DFT results

- η2-AlCu, +1.2% equibiaxial strain in (100): EAM (force field) energy relative to the unstrained cell 2.699 meV/atom, mean in-plane stress, positive in tension 2.636 GPa
- Pb2 Se3 Sn4 Te3 in P2/m, at 4 GPa: r²SCAN volume 28.6 Å³ per atom
- Pt1 S1 Se1, atomically thin sheet: MS2 (remark: doubtful) electron affinity 4.74 eV
- zincblende AlP in F-43m, +0.5% equibiaxial strain in (110): HSE theoretical smallest direct gap 4.113 eV [experimental value: unstrained AlP (zincblende, F-43m): smallest direct gap = 3.62 eV (298 K)]
- Br3 Cl3 Cs2 Pb2 in P-4m2, +2% equibiaxial strain in (001): HSE06@PBE theoretical smallest direct gap 2.301 eV [experimental value: unstrained CsPbBr1.5Cl1.5 (alloy, Pnma): band gap = 2.72 eV]
- Cd4 O4 Sb1 Y1 in P4/mmm, fixed YCd4AsO4 cell: r²SCAN elastic constant C33 161.1 GPa, elastic constant C44 32.31 GPa, Poisson's ratio (Hill average) 0.356, longitudinal speed of sound in a polycrystal 4.805 km/s, transverse speed of sound in a polycrystal 2.271 km/s, elastic Debye temperature 296.9 K
- Cd4HgSe5 in Cm: vdW-DF-C09 formation energy -0.43 eV per atom
- antifluorite Na2Se, +2% equibiaxial strain in (110): GW (G₀W₀@PBE) theoretical smallest direct gap 3.377 eV
- Sr2NbHfO6 in P4/mmm: TPSS (remark: doubtful: it includes the strain energy of another functional's geometry) formation energy -3.14 eV per atom
- Cu1 Li1 O2 in C2/m, at 5 GPa: PET-OMAD-S+D3(BJ) (machine-learned potential) lowest optical phonon at the zone centre (negative if imaginary) 223.9 cm⁻¹
- Au4 Co15 Sb1 in P4/mmm: GGA-PBE largest spin moment on one atom 1.740 μB
- Ge1 O2 Pt1 in P4mm: PBE0@PBE theoretical band gap 2.49 eV
- Mo3 Re1 S8 in P-6m2, -3% equibiaxial strain in (0001): PBE+D3(BJ) net magnetic moment 0.00 μB per atom
- Al1 Ga2 In1 O6 in R3: revTPSS theoretical band gap 2.71 eV
- Ge1 O4 Si1 in Cmmm, +2% uniaxial strain parallel to [010]: r²SCAN theoretical smallest direct gap 3.246 eV
- Ag1 La1 O2 in P-6m2, -1.5% equibiaxial strain in (0001): GGA-PBEsol density of states at the Fermi level 0.052 states/eV per atom, energy relative to the unstrained cell 4.765 meV/atom, mean in-plane stress, positive in tension -3.075 GPa
- Mo1 Si6 W2 in C222: PET-OMAD-S (machine-learned potential) volume 13.3 Å³ per atom
- TaNb3W4Mo4 in Cm, +1.5% uniaxial strain along [100]: SevenNet-0 (machine-learned potential) energy relative to the unstrained cell 0.949 meV/atom, uniaxial stress, positive in tension 1.190 GPa
- Ba2 Hf2 Se3 Te3 in P-6m2, at 4 GPa: MS2 density of states within about 0.2 eV of the Fermi level 0.292 states/eV per atom
- Ge7 Si1 in P3m1: GGA-PBEsol lattice constant a 3.991 Å, lattice constant c 13.07 Å, density 4.941 g/cm³, mean distance to the nearest neighbour 2.435 Å, shortest distance from Si to its first shell of neighbours 2.399 Å, longest distance from Si to its first shell of neighbours 2.430 Å
- Cl1 Cu1 in I4_1/amd, +0.8% uniaxial strain parallel to [100]: PET-MAD-S 1.6 (machine-learned potential) energy relative to the unstrained cell 0.092 meV/atom, uniaxial stress, positive in tension 0.173 GPa
- Nb1 O6 Pb2 Zr1 in P4mm: rSCAN density of states within about 0.2 eV of the Fermi level 0.255 states/eV per atom
- Cs1 F6 Sb1 in R-3: PBE+D3(BJ) mean electron effective mass 0.83 electron masses
- IrCo5 in Amm2, at 3 GPa: GGA-PBE volume 11.4 Å³ per atom
- Hf1 Se4 Ta1 in P2/m: LAK density of states within about 0.2 eV of the Fermi level 0.317 states/eV per atom
- Co3 Er2 Ge5 in C2/c: GGA-PBE formation energy -0.57 eV per atom
- Ca1 O2 Zn1 in R3m, R3m site ordering, fraction of unlike pairs = 38%: r²SCAN formation energy -2.32 eV per atom
- Hg4 Mg1 Te5 in Imm2: LDA density 7.282 g/cm³, mean distance to the nearest neighbour 2.780 Å, lattice constant a 4.573 Å, lattice constant b 22.76 Å, lattice constant c 6.417 Å, mean distance from the Mg site to its 4 nearest neighbours 2.765 Å
- Al4 S1 Se1 Te2 in P3m1, at 1 GPa: GW (G₀W₀@PBE) theoretical band gap 1.48 eV
- K1 O6 Sc1 Sn2 in Amm2, fixed KScTi2O6 cell: GGA-PBE mean electron effective mass 0.27 electron masses
- Ru3 Sb1 in Pm-3m: SevenNet-l3i5 (machine-learned potential) longitudinal speed of sound in a polycrystal 5.192 km/s, transverse speed of sound in a polycrystal 1.952 km/s, elastic Debye temperature 266.1 K
- Ge5Si3 in P3m1: r²SCAN lattice constant a 3.936 Å, lattice constant c 25.85 Å, density 4.284 g/cm³, mean distance to the nearest neighbour 2.401 Å